First-principles data

Rb$_{4}$Se$_{4}$Zr in P$\bar{4}$3m ((110)-plane biaxial strain: +1%) was studied in DFT-PBEsol, where its density equals 3.703 g/cm³, its mean distance to the nearest neighbour equals 2.948 Å, its shortest distance from Zr to its first shell of neighbours equals 2.529 Å, its longest distance from Zr to its first shell of neighbours equals 2.530 Å and its strain normal to the (110) plane equals -0.845 %.

MnSb in P63/mmc (started as Pnma) was studied in DFT-r2SCAN, where its density of states within about 0.4 eV of the Fermi level equals 0.421 states/eV per atom, its spin polarisation near the Fermi level equals 5.21 % and its largest spin moment on one atom equals 3.462 μB. Experiment gives MnSb (P63/mmc) an ordered moment of 3.3 μB (NiAs type, powder, for Mn, 293 K, magnetic form factor extrapolated to zero scattering vector, neutron diffraction).

Zn8S5Se3 in P3m1 was studied in PET-OMat-S (machine-learned potential), where its elastic constant C44 equals 26.66 GPa.

MoTaV in P3m1 was studied in MACE-MPA-0 (machine-learned potential), where its shear modulus (Hill average) equals 61.56 GPa, its Young's modulus (Hill average) equals 170.2 GPa, its elastic constant C11 equals 300.9 GPa, its elastic constant C12 equals 197.1 GPa, its elastic constant C13 equals 213.4 GPa and its elastic constant C33 equals 332.8 GPa.

ordered Hf$_{0.5}$Ti$_{0.5}$O$_{2}$ in Cm was studied in DFT-PBE, where its calculated band gap equals 3.0 eV. Experimentally, Hf0.5Ti0.5O2 (orthorhombic, Pbcn) has an optical gap of 3.42 eV (film, annealed, indirect allowed transition, XPS Hf:Ti 0.38:0.62, optical absorption).

BAlN2 in P-4m2 was studied in revTPSS, where its electron effective mass equals 0.41 m_e.

Within MACE-MPA-0 (machine-learned potential), Mn2CoAgSb2 in R3m is found to have a shear modulus (Hill average) of 25.74 GPa, a Young's modulus (Hill average) of 70.21 GPa, an elastic constant C11 of 116.6 GPa, an elastic constant C12 of 70.85 GPa, an elastic constant C13 of 65.30 GPa and an elastic constant C33 of 138.7 GPa.

Within DFT-r2SCAN, Ba$_{2}$Cr$_{3}$O$_{9}$Sr in P1 is found to have a largest spin moment on one atom of 2.080 μB.

Within Stillinger-Weber (force field), β-HgS in F-43m is found to have a volume of 25 Å³/atom. In the lab, it shows a volume of 25.05 Å³/atom (diffraction).

Within DFT-HSE06, wurtzite magnesium telluride (under 6 GPa pressure) is found to have a calculated band gap of 3.8 eV. In experiments on MgTe (β, wurtzite, P63mc) at ambient pressure, the band gap is 3.49 eV (direct).

Si4Ge3C in P-43m (+1.5% biaxial strain in the (001) plane) was studied in r2SCAN+rVV10, where its volume equals 18 Å³/atom.

Within DFT-r2SCAN, a sheet of WS2 (-1% biaxial strain in its plane) is found to have an energy relative to the unstrained cell of 3.799 meV/atom and a mean in-plane stress, positive in tension of -2.009 N/m.

Within PET-OMat-S (machine-learned potential), AuPdSn$_{8}$ in C222 ((001)-plane biaxial strain: +1.5%) is found to have an energy relative to the unstrained cell of 2.690 meV/atom and a mean in-plane stress, positive in tension of 1.068 GPa.

Within DFT-PBE, C$_{4}$Hf$_{5}$V in P$\bar{3}$m1 (remark: doubtful: it includes the strain energy of another functional's geometry) is found to have a formation energy of -0.6 eV/atom.

Within SevenNet-l3i5 (machine-learned potential), ordered FeSn$_{0.25}$Ge$_{1.75}$ in Amm2 (remark: without LO-TO splitting) is found to have a highest zone-center phonon of 258 cm-1.

NiZnN2Cl2 in Amm2 was studied in rev-vdW-DF2, where its formation energy equals 0.2 eV/atom.

Within optB88-vdW, ordered HgSe$_{0.25}$Te$_{0.5}$S$_{0.25}$ in P1 (remark: doubtful: it includes the strain energy of another functional's geometry) is found to have a formation energy of -0.1 eV/atom.

Ag9CuIn2Sn4 in Cm (+3% uniaxial strain along [100]) was studied in DFT-PBEsol, where its density of states within about 0.4 eV of the Fermi level equals 0.289 states/eV per atom, its energy relative to the unstrained cell equals 2.662 meV/atom and its uniaxial stress, positive in tension equals 1.272 GPa.

Within DFT-PBEsol, CdMg$_{5}$O$_{6}$ in Cmmm (under 5 GPa pressure) is found to have an electron effective mass of 0.30 m_e.

Au (gold) was studied in WC, where its bulk modulus equals 167 GPa. In experiments on it, the bulk modulus is 166 GPa (approximate).

Within PBE+U, Li$_{2}$Ni$_{3}$O$_{8}$Te in R$\bar{3}$m is found to have a lattice constant a of 5.905 Å and a lattice constant c of 14.86 Å.

Heusler Fe$_{2}$SnTi in Fm$\bar{3}$m ((001)-plane biaxial strain: -0.5%) was studied in PW91 (remark: doubtful), where its density of states within about 0.2 eV of the Fermi level equals 0.112 states/eV per atom.

NiAs-type nickel bismuthide in P6$_{3}$/mmc (uniaxially strained by -1% along [0001]) was studied in r2SCAN+SOC, where its density of states within about 0.2 eV of the Fermi level equals 0.666 states/eV per atom, its mean Fermi velocity equals 5.353 10⁵ m/s, its energy relative to the unstrained cell equals 0.505 meV/atom and its uniaxial stress, positive in tension equals -0.852 GPa.

A sheet of MoS3 was studied in DFT-PBE, where its electron affinity equals 5.4 eV.

ordered Ba$_{0.5}$Sr$_{0.5}$F$_{2}$ in P4/mmm was studied in PBEsol+SOC, where its electron effective mass equals 0.53 m_e.

Within DFT-PBEsol, NbTa in Cmmm (on the lattice of NbMo) is found to have a density of states within about 0.2 eV of the Fermi level of 1.270 states/eV per atom and a mean Fermi velocity of 5.849 10⁵ m/s.

AlCoMnSn in F$\bar{4}$3m was studied in DFT-PBEsol (remark: doubtful: it includes the strain energy of another functional's geometry), where its formation energy equals 0.2 eV/atom.

CaF$_{2}$ (calcium fluoride) in Fm$\bar{3}$m ((001)-plane biaxial strain: +1.2%) was studied in PET-OMat-S+D3(BJ) (machine-learned potential), where its volume equals 14 Å³/atom. Experimentally, unstrained CaF2 (Fm-3m) has a volume of 13.59 Å³/atom (diffraction).

Within DFT-r2SCAN, C$_{2}$GePb in P$\bar{4}$m2 is found to have a volume of 15 Å³/atom.

YIn2 in P4/nmm was studied in DFT-PBEsol, where its calculated band gap equals 0.0 eV.

Within DFT-PBE, rutile-type vanadium(II) fluoride ((001)-plane biaxial strain: -1%) is found to have a strain normal to the (001) plane of 0.831 %.

A nanosheet of ordered MoSe$_{0.5}$S$_{1.5}$ (uniaxial Δa/a$_{0}$ = +0.8%, with a the shortest lattice vector) was studied in Stillinger-Weber (force field), where its energy relative to the unstrained cell equals 0.559 meV/atom and its uniaxial stress, positive in tension equals 0.768 N/m.